First-principles data

Q: What does PBE give for W₃FeNi₂B [No. 227]?
A: The lattice constant a is 11.18 Å.

Q: What does PBE give for Co3SiP2 [Cmc21]?
A: The lattice constant a is 9.803 Å, the lattice constant b is 5.914 Å and the lattice constant c is 4.983 Å.

Task: estimate the PBEsol result for ordered Si₀.₅Sn₀.₂₅Ge₀.₂₅ [No. 157] (under biaxial strain of -1% in the (0001) plane).
Answer: lattice constant a 6.960 Å, lattice constant c 6.724 Å, density 4.372 g/cm³, mean distance to the nearest neighbour 2.419 Å, shortest distance from Ge to its first shell of neighbours 2.363 Å and longest distance from Ge to its first shell of neighbours 2.644 Å

Task: estimate the PBEsol result for L12 AuCu₃.
Answer: lattice constant a 3.715 Å, density 12.55 g/cm³ and mean distance to the nearest neighbour 2.627 Å
As measured, it has a = 3.76 Å (Cu3Au type (L1_2)).

Task: estimate the PBE+D3(BJ) result for HfZrVTe6 [P3m1] (+4.5% uniaxial strain along [1-100]).
Answer: lattice constant a 3.910 Å, lattice constant c 19.06 Å, density 7.353 g/cm³, mean distance to the nearest neighbour 2.815 Å, shortest distance from Hf to its first shell of neighbours 2.857 Å and longest distance from Hf to its first shell of neighbours 2.889 Å

Q: What does PBEsol give for InGa5P3As3 [Pm]?
A: The lattice constant a is 6.883 Å, the lattice constant b is 3.975 Å, the lattice constant c is 9.738 Å, the density is 4.868 g/cm³, the mean distance to the nearest neighbour is 2.391 Å and the β of the conventional cell is 90.07 °.

Task: estimate the PBEsol result for Ni3CuIn2 [P-6m2] (at 3 GPa).
Answer: lattice constant a 4.243 Å, lattice constant c 5.181 Å, density 9.646 g/cm³, mean distance to the nearest neighbour 2.492 Å, shortest distance from In to its first shell of neighbours 2.450 Å and longest distance from In to its first shell of neighbours 2.775 Å

Task: estimate the PBE result for CsCl-type CsBr [Pm-3m].
Answer: lattice constant a 4.394 Å, density 4.166 g/cm³ and mean distance to the nearest neighbour 3.805 Å
Measurements on CsBr (Pm-3m) find a = 4.29 Å (CsCl type) and a density of 4.44 g/cm³ (cubic).

Task: estimate the PBE result for GeSi₅C₅Sn [No. 146] (under biaxial strain of -2% in the (0001) plane).
Answer: lattice constant a 5.614 Å, lattice constant c 16.38 Å, density 4.365 g/cm³, mean distance to the nearest neighbour 1.935 Å, shortest distance from Sn to its first shell of neighbours 2.208 Å and longest distance from Sn to its first shell of neighbours 2.216 Å

Task: estimate the r²SCAN result for MgSnGe₂Sb₄ [No. 8] (uniaxial strain ε = -1.5% along [010]).
Answer: lattice constant a 11.56 Å, lattice constant b 6.142 Å, lattice constant c 8.189 Å, density 6.115 g/cm³, mean distance to the nearest neighbour 2.863 Å and shortest distance from Mg to its first shell of neighbours 2.928 Å

Q: What does PBEsol give for a nanosheet of ordered TiSe₀.₂₅S₁.₇₅?
A: The lattice constant a is 6.729 Å, the mean distance to the nearest neighbour is 2.408 Å, the height between the outermost atoms is 3.043 Å, the shortest distance from Se to its first shell of neighbours is 2.548 Å and the longest distance from Se to its first shell of neighbours is 2.548 Å.

Task: estimate the PBE result for ZrGa2-type TiAl₂ (uniaxial strain ε = +2% along [010]).
Answer: lattice constant a 3.916 Å, lattice constant b 12.39 Å, lattice constant c 3.988 Å, density 3.495 g/cm³, mean distance to the nearest neighbour 2.747 Å and shortest distance from Al to its first shell of neighbours 2.731 Å
In experiments on TiAl2 (Cmmm), a = 3.959, b = 12.094, c = 4.032 Å (diffraction, on the paper's own axes). In experiments on unstrained TiAl2 (I41/amd), the density is 3.512 g/cm³ (X-ray density).

Q: What does PBE give for In₈N₅P₃ [No. 156] (under biaxial strain of -3% in the (0001) plane)?
A: The lattice constant a is 3.682 Å, the lattice constant c is 25.47 Å, the density is 6.007 g/cm³, the mean distance to the nearest neighbour is 2.273 Å, the shortest distance from In to its first shell of neighbours is 2.158 Å and the longest distance from In to its first shell of neighbours is 2.520 Å.

Task: estimate the PBEsol result for TiMoSi2 [P21/m].
Answer: lattice constant a 4.832 Å, lattice constant b 3.982 Å, lattice constant c 5.900 Å, density 5.852 g/cm³, mean distance to the nearest neighbour 2.507 Å and β of the conventional cell 91.34 °

Q: What does PBE give for Ni₃Cu₂Al₅ [No. 123] (uniaxial strain ε = -3% along [110])?
A: The lattice constant a is 2.856 Å, the lattice constant c is 15.25 Å, the density is 5.849 g/cm³, the mean distance to the nearest neighbour is 2.487 Å, the shortest distance from Cu to its first shell of neighbours is 2.566 Å and the longest distance from Cu to its first shell of neighbours is 3.074 Å.

Q: What does PBE give for ordered Ga₀.₅In₀.₅As₀.₅Sb₀.₅ [No. 156] (under biaxial strain of +1.5% in the (0001) plane)?
A: The lattice constant a is 4.451 Å, the lattice constant c is 21.37 Å, the density is 5.180 g/cm³, the mean distance to the nearest neighbour is 2.647 Å, the shortest distance from Sb to its first shell of neighbours is 2.683 Å and the longest distance from Sb to its first shell of neighbours is 2.873 Å.

Task: estimate the PBE result for ordered Ge₀.₅Si₀.₅O₂ [No. 173] (12 GPa).
Answer: lattice constant a 4.725 Å, lattice constant c 8.770 Å, density 3.226 g/cm³ and mean distance to the nearest neighbour 1.619 Å

Q: What does PBEsol give for Ba₂Mn₃As₂O₂ [No. 119] (uniaxial strain ε = -3% along [110])?
A: The lattice constant a is 3.966 Å, the lattice constant c is 20.45 Å, the density is 6.413 g/cm³, the mean distance to the nearest neighbour is 2.353 Å, the shortest distance from Ba to its first shell of neighbours is 2.733 Å and the longest distance from Ba to its first shell of neighbours is 2.741 Å.

Q: What does r²SCAN give for YNbO₄ [No. 4] (under biaxial strain of -1% in the (001) plane)?
A: The lattice constant a is 5.142 Å, the lattice constant b is 5.142 Å, the lattice constant c is 5.417 Å, the density is 5.747 g/cm³, the mean distance to the nearest neighbour is 2.013 Å and the shortest distance from O to its first shell of neighbours is 1.906 Å.
In experiments on unstrained YNbO4 (β-fergusonite, C2/c), the density is 5.57 g/cm³ (calculated from cell).

Task: estimate the PBEsol result for AuCu₂I₃ [No. 156] (uniaxial strain ε = -1.2% along [11-20]).
Answer: lattice constant a 4.295 Å, lattice constant c 21.62 Å, density 6.842 g/cm³, mean distance to the nearest neighbour 2.604 Å, shortest distance from I to its first shell of neighbours 2.574 Å and longest distance from I to its first shell of neighbours 2.787 Å

Q: What does PBEsol give for ordered Ge₀.₂₅Si₀.₇₅O₂ [No. 5] (under biaxial strain of -2.25% in the (001) plane)?
A: The lattice constant a is 6.947 Å, the lattice constant b is 6.944 Å, the lattice constant c is 6.990 Å, the density is 2.806 g/cm³, the mean distance to the nearest neighbour is 1.634 Å and the shortest distance from O to its first shell of neighbours is 1.620 Å.

Q: What does PBEsol give for Au₂Cu [No. 194]?
A: The lattice constant a is 4.433 Å, the lattice constant c is 5.401 Å, the density is 16.52 g/cm³ and the mean distance to the nearest neighbour is 2.607 Å.

Q: What does PBE give for ordered Na₀.₅Li₀.₅Se₀.₇₅S₀.₂₅ [No. 156]?
A: The lattice constant a is 4.432 Å, the lattice constant c is 10.45 Å, the density is 3.072 g/cm³ and the mean distance to the nearest neighbour is 2.635 Å.

Task: estimate the PBE result for ordered Ga₀.₇₅Al₀.₂₅P [No. 160] (1.5 GPa).
Answer: lattice constant a 3.869 Å, lattice constant c 75.79 Å, density 3.651 g/cm³, mean distance to the nearest neighbour 2.368 Å, shortest distance from Ga to its first shell of neighbours 2.367 Å and longest distance from Ga to its first shell of neighbours 2.374 Å

Task: estimate the r²SCAN result for ordered Zr₀.₅Ti₀.₅Si₂ [No. 22] (under biaxial strain of -0.8% in the (010) plane).
Answer: lattice constant a 4.911 Å, lattice constant b 8.506 Å, lattice constant c 8.703 Å, density 4.593 g/cm³, mean distance to the nearest neighbour 2.578 Å and shortest distance from Si to its first shell of neighbours 2.557 Å

Task: estimate the PBEsol result for ordered AuGa₁.₇₅Al₀.₂₅ [No. 38].
Answer: lattice constant a 4.263 Å, lattice constant b 8.611 Å, lattice constant c 12.29 Å, density 9.594 g/cm³ and mean distance to the nearest neighbour 2.626 Å

Q: What does PBEsol give for Mo₆PtAl [No. 200]?
A: The lattice constant a is 4.943 Å, the density is 10.97 g/cm³, the mean distance to the nearest neighbour is 2.514 Å, the shortest distance from Mo to its first shell of neighbours is 2.431 Å and the longest distance from Mo to its first shell of neighbours is 3.027 Å.

Task: estimate the r²SCAN result for VIrSi₂ [No. 26] (under biaxial strain of -2% in the (001) plane).
Answer: lattice constant a 3.808 Å, lattice constant b 4.449 Å, lattice constant c 6.236 Å, density 9.409 g/cm³, mean distance to the nearest neighbour 2.316 Å and shortest distance from Si to its first shell of neighbours 2.309 Å

Task: estimate the PBEsol result for ordered Ge₁.₅Si₁.₅N₄ [No. 6].
Answer: lattice constant a 7.855 Å, lattice constant b 3.006 Å, lattice constant c 7.858 Å, density 4.261 g/cm³, mean distance to the nearest neighbour 1.769 Å and β of the conventional cell 119.6 °

Task: estimate the PBEsol result for NaPd₃ [No. 139] (under biaxial strain of +1% in the (001) plane).
Answer: lattice constant a 3.980 Å, lattice constant c 7.807 Å, density 9.192 g/cm³, mean distance to the nearest neighbour 2.787 Å, shortest distance from Pd to its first shell of neighbours 2.787 Å and longest distance from Pd to its first shell of neighbours 2.814 Å

Q: What does LDA give for rhombohedral LaAlO3 [R-3c] (+2% biaxial strain in the (0001) plane)?
A: The lattice constant a is 5.415 Å, the lattice constant c is 12.83 Å, the density is 6.542 g/cm³, the mean distance to the nearest neighbour is 2.023 Å, the shortest distance from O to its first shell of neighbours is 1.907 Å and the longest distance from O to its first shell of neighbours is 1.907 Å.
In the lab, unstrained LaAlO3 (pseudocubic perovskite, R-3c) shows a density of 6.51 g/cm³ (single crystal, 298 K). In the lab, unstrained LaAlO3 (pseudocubic, R-3c) shows a = 3.792 Å (298 K, pseudocubic cell).

Q: What does PBEsol give for In4GaAlN6 [P3m1]?
A: The lattice constant a is 3.401 Å, the lattice constant c is 16.70 Å, the density is 6.353 g/cm³ and the mean distance to the nearest neighbour is 2.031 Å.